First-principles data

[HSE06@PBE] CdTe (cadmium telluride), (110) facet, 6.9 Å thin film: valence band maximum below the vacuum level = 5.64 eV; vs lab value: ionisation energy 5.8 eV ((110) face)